RPBE predicts that M-type hexaferrite BaFe<sub>12</sub>O<sub>19</sub> has a heat of formation of -1.3 eV per atom.
B3LYP gives cubic Cu<sub>3</sub>CdTi<sub>4</sub>O<sub>12</sub> (No. 204) a theoretical E<sub>gap</sub> of 3.2 eV.
HSE06+D3 predicts that marcasite-type FeSe2 (Pnnm) has a bulk modulus B of 124 GPa. Measurements on it find a bulk modulus of 121.6 GPa (marcasite type (ferroselite), single crystal, 298 K, second-order Birch-Murnaghan fit to 46 GPa, X-ray diffraction under pressure).
DFT (PBE) gives δ-yttrium(III) sulfide (No. 11) a volume of 24 Å³/atom. In the lab, Y2S3 (P21/m) shows a volume of 23.57 Å³/atom (293 K, diffraction).
OFR2 predicts that B1 calcium telluride has a volume of 31 Å³/atom. Measurements on it find a volume of 31.93 Å³/atom (diffraction).
G0W0@HSE06 gives orthorhombic cesium lead bromide (lattice parameters and atomic positions from r2SCAN+rVV10) a theoretical direct band gap of 3.79 eV.
LAK predicts that α-bismuth telluride has a bulk modulus B of 21 GPa. Experimentally, it has a bulk modulus of 28.1 GPa (powder, equation-of-state fit below 3.2 GPa).
AM05 predicts that sulvanite Cu<sub>3</sub>VS<sub>4</sub> has a volume of 19 Å³/atom. When Cu3VS4 (P-43m) is measured, the volume is 19.59 Å³/atom (diffraction).
an optimally tuned hybrid with spin-orbit coupling gives orthorhombic Rb(H<sub>2</sub>SeO<sub>3</sub>)(HSeO<sub>3</sub>) (No. 19) (at the r²SCAN equilibrium geometry) a theoretical E<sub>gap</sub> of 7.2 eV. When Rb(H2SeO3)(HSeO3) (P212121) is measured, the optical gap is 4.84 eV (single crystal, 293 K, optical absorption edge).
HSE06 hybrid DFT gives monoclinic KEuPSe<sub>4</sub> (No. 11) a volume of 31 Å³/atom. Experimentally, KEuPSe4 (P21/m) has a volume of 29.30 Å³/atom (173 K, diffraction).
vdW-DF2 gives double perovskite lanthanum magnesium titanate a heat of formation of -3.6 eV per atom.
r2SCAN+D4 predicts that B2 zirconium cobalt (No. 221) has an a of 3.203 angstrom. In experiments on it, a = 3.197 Å (B2).
DFT (PBE) predicts that fcc silver has an a of 4.149 angstrom. Measurements on it find a = 4.09 Å (fcc).
AM05 gives cubic Ru<sub>2</sub>VSi (No. 225) a volume of 13 Å³/atom.
RPBE gives gupeiite (triiron silicide) a bulk modulus B of 202 GPa.
revPBE gives α-lithium oxide a heat of formation of -1.7 eV per atom. In experiments on Li2O (Fm-3m), the formation enthalpy is -142.4 kcal/mol (fluorite type, 298 K).
vdW-DF3-opt2 predicts that orthorhombic RbCuZrS<sub>3</sub> (No. 63) has a volume of 22 Å³/atom.
HSE06 hybrid DFT predicts that orthorhombic Sr<sub>2</sub>Si<sub>5</sub>N<sub>8</sub> (No. 31) has a theoretical direct band gap of 4.54 eV. Experiment gives it an optical gap of 4.68 eV (at an unstated temperature, by diffuse reflection, on a powder).
r2SCAN with independent particles and HSE06's gap, where absorption reaches 1 per μm gives orthorhombic ErBiW<sub>2</sub>O<sub>9</sub> (No. 62) (at the r²SCAN equilibrium geometry) (remark: by direct transitions alone, 0.30 eV above the indirect gap; 4f levels left out) a theoretical opt. band gap of 4.49 eV.
r2SCAN meta-GGA predicts that rhombohedral germanium telluride has a theoretical direct band gap of 0.84 eV.
vdW-DF-cx gives cubic diamond (carbon) (remark: the same as without the splitting, since it has no polar mode) a frequency of the highest optical mode at Γ with LO–TO splitting of 1299 cm⁻¹. As measured, C (Fd-3m) has a zone-centre LO phonon of 1330 cm⁻¹ (diamond).
RPBE predicts that Ti<sub>2</sub>GaN MAX phase has a heat of formation of -1.1 eV per atom.
r2SCAN-L gives zinc-blende ZnSe a theoretical E<sub>gap</sub> of 1.6 eV. In experiments on it, the band gap is 2.69 eV (direct).
MS2 gives B3 beryllium selenide a volume of 17 Å³/atom.